compound	space group	measured	method	mean atomic volume [A^3/atom]
Al2S3	#12	-	rVV10	22.7
15R-ZnS	-	volume 19.85 Å³/atom (15-layer polytype, diffraction)	r2SCAN	19.6